Computed values

Calculations on trigonal Al2Zn2MgCa (P-3m1, no. 164) (keeping the BaMgZn2Al2 lattice) with r2SCAN yield a resistivity ρ at 300 K of 27 micro-ohm cm.
With PET-OMAD-S (machine-learned potential), we obtain for orthorhombic Cu4CdCaO6 (Pmm2, no. 25) ((100) biaxial strain, ε = +3%) a mean atomic volume of 12 Å3/atom.
With PBEsol, we obtain for KTlGeCl5Br (Imm2) an electron band mass of 0.40 m₀.
With HSE06, we obtain for tetragonal Si3Ge2Sn (I-4m2, no. 119) ([001] axis strained uniaxially by -1.2%) a computed E_g^dir of 0.739 eV.
Calculations on Mn2AlB2 MAB phase (Cmmm) (+3% biaxial strain in the (001) plane) with PBEsol+SOC yield an electronic density of states near the Fermi level (within about 0.2 eV) of 0.574 states/eV per atom, a maximum spin magnetic moment on a single atom of 0.570 μB and a largest orbital moment magnitude on any atom of 0.004 μB. Experiment gives unstrained Mn2AlB2 (Cmmm) an ordered moment of 0.71 μB (for Mn, at 1.6 K, by neutron diffraction).
Calculations on KVBr6 (F-43m) with HSE06 yield a computed band-gap energy of 1.3 eV.
With r2SCAN, we obtain for cubic PtScSb (F-43m, no. 216) (keeping the YPtSb lattice) a computed E_g^dir of 0.226 eV.
Calculations on B7N5As2 (I-4m2) with PBEsol yield an electronic density of states near the Fermi level (within about 0.4 eV) of 0.054 states/eV per atom.
Calculations on orthorhombic Ru3ZrO8 (Immm, no. 71) with PBEsol yield a ΔE_f of -1.6 eV atom⁻¹.
Calculations on orthorhombic Al2TiSi (Cmcm, no. 63) with PBEsol+DMFT yield a maximum long-time d-shell magnetic moment in the paramagnetic phase of 0.100 μB, a maximum short-time (τ = 0) d-shell moment of 1.664 μB and a quasiparticle mass renormalization of 1.095.
Calculations on monoclinic Al2InSc2N5 (C2/m, no. 12) ((001) biaxial strain, ε = +2%) with r2SCAN+D3(BJ)-ATM yield a computed band-gap energy of 2.1 eV.
Calculations on monoclinic Pt2ZrS2Se4 (C2/m, no. 12) with r2SCAN+D3(BJ) yield a computed band-gap energy of 0.8 eV.